r2SCAN run on CaZnGe [P63/mmc], neutral Ca vacancy, 24-atom cell finished: N(E) within ~0.4 eV of EF = 0.385 states/eV per atom
HSE12+SOC run on SrAuP, (100) film, about 8 Å thick (on the ordered crystal's own axes), with Ag for the outermost Au finished: conduction band minimum below the vacuum level = 3.1 eV
HSE06 run on Mg8Bi [I4/mmm], (001) surface, 8.9 Å film finished: calculated electronic band gap = 0.0 eV
rev-vdW-DF2 run on La2Rh3PtP4 [C222, no. 21], point defect C(i)×, 30-atom cell finished: N(E) within ~0.4 eV of EF = 0.386 states/eV per atom
PBEsol run on InAl2Ga2BP6 [Cm] finished: E_f = -0.3 eV per atom
MACE-MPA-0 (machine-learned potential) run on Ti2V2GeSi [P4mm], neutral Ge vacancy, 24-atom cell, from the pure elements finished: formation enthalpy = 3.8 eV
PBEsol run on NiAu5Cu6 [Cmmm, no. 65], (0 1 0) slab, 5.8 Å film (remark: doubtful) finished: work function Φ = 5.0 eV
r2SCAN+SOC run on HfNbMo2N4 [P3m1, no. 156], point defect Nb(Hf)×, 32-atom cell finished: N(E) within ~0.4 eV of EF = 0.475 states/eV per atom
vdW-DF-C09 run on ZrMnPt2 [I-4m2], (100) surface, 3.9 Å film finished: work function Φ = 3.0 eV
optPBE-vdW run on β-LiSn (remark: doubtful: it includes the strain energy of another functional's geometry) finished: E_f = -0.3 eV per atom [experiment: LiSn (ζ): formation enthalpy = -0.364 eV/atom]
HISS run on Ti2ZnN [P63/mmc, no. 194], point defect Au(Ti), 25% Au finished: N(E) within ~0.4 eV of EF = 0.222 states/eV per atom
r2SCAN+SOC run on Ta2NbMo3 [P4/mmm], (110) surface, 9.0 Å film finished: work function Φ = 4.6 eV
HSE06 run on Ga3BP4 [Amm2, no. 38] finished: calculated largest energy gap near the Fermi level = 1.560 eV, calculated E_LUMO − E_HOMO = 1.560 eV
SevenNet-l3i5 (machine-learned potential) run on Mg2Pd5Ag4Au [Cm, no. 8] finished: B0 = 110 GPa
HSE06 run on Au8Sb, (110) film, about 13 Å thick, with Pd for the outermost Au finished: N(E) within ~0.2 eV of EF = 0.259 states/eV per atom
r2SCAN+rVV10 run on In8Bi4Se3S [C222, no. 21] finished: calculated electronic band gap = 0.0 eV
r2SCAN+SOC run on Ba2Pd6SnP [R-3m, no. 166], point defect v(Ba)×, 30-atom cell, from the pure elements (remark: doubtful: it includes the strain energy of another functional's geometry) finished: formation enthalpy = 3.7 eV
HISS+SOC run on yttrium(III) fluoride (YF3) [P-3c1, no. 165], (0001) slab, 3.5 Å film finished: calculated lowest direct bandgap = 9.531 eV
PBEsol run on TaRh [P4/mmm, no. 123] (remark: without LO-TO splitting) finished: highest-frequency Γ mode without LO–TO splitting = 200 cm^-1
PBEsol run on WOs2Sn [P4/mmm] finished: a = 2.926 Å, unit-cell edge length c = 7.362 Å, ρ_calc = 18.00 g cm⁻³, mean nearest-neighbor separation = 2.735 Å, average distance between Sn and its 8 nearest neighbours = 2.840 Å
mBEEF run on ScGa4Al3N8 [Cm] finished: calculated largest energy gap near the Fermi level = 3.213 eV, calculated E_LUMO − E_HOMO = 3.213 eV
r2SCAN run on Ni2Cu2Al3 [R3m, no. 160], point defect Pd(Ni) (site 2 of 2), 12.5% Pd finished: a = 2.710 Å, unit-cell edge length c = 42.40 Å, average distance from the impurity site to the 12 nearest atoms = 2.625 Å, relative change in mean atomic volume = 1.455 %
PBEsol run on zirconium tungstate (ZrW2O8) [Pmn21, no. 31], point defect Cl(O) (site 4 of 6), 1 in 32 finished: net spin magnetic moment per cell = 1 Bohr magnetons, max. atomic spin moment ms = 0.265 Bohr magnetons
r2SCAN+SOC run on BaAg2Ge2 [I4/mmm, no. 139], (1 0 0) slab, 9.1 Å film finished: work function Φ = 3.6 eV
r2SCAN run on ordered Ba0.75Ca0.25F2 [I4/mmm, no. 139], point defect Ca(Ba)× (site 1 of 2), 24-atom cell finished: average outward movement of the atoms coordinating the defect site = -0.177 Å, largest atomic shift in the host crystal = 0.186 Å
optB88-vdW run on Sc2In3Ga3N8 [P3m1], Cd substituting for Ga (site 1 of 3), 1 in 12 (remark: doubtful: it includes the strain energy of another functional's geometry) finished: ΔE_sub = 2.7 eV
PET-MAD-S 1.6 (machine-learned potential) run on PdAuAg [C2] finished: lowest ω_opt(Γ) (< 0 if imaginary) = 69.22 cm^-1
LDA run on Ca2N2I [C2/c, no. 15], (0 1 0) slab, 8.1 Å film (remark: doubtful: it includes the strain energy of another functional's geometry) finished: specific surface energy = 0.7 J/m^2
WC run on HfPd12In3 [P4/mmm, no. 123], point defect Pt(Pd) (site 2 of 5), 1 in 24 finished: N(E) within ~0.4 eV of EF = 0.637 states/eV per atom
r2SCAN run on Bi3AsS3 [P21/m, no. 11], (0 1 0) slab, 10.3 Å film finished: E_vac − E_VBM = 4.8 eV
r2SCAN run on IrSb2 [P21/c, no. 14] finished: calculated electronic band gap = 0.5 eV [experiment: band gap = 0.98 eV (polycrystal, from high-temperature transport measurements)]
r2SCAN run on Al2S3 [C2/m], neutral Al vacancy (6-fold site), 60-atom cell finished: average outward movement of the atoms coordinating the defect site = 0.058 Å, largest atomic shift in the host crystal = 0.126 Å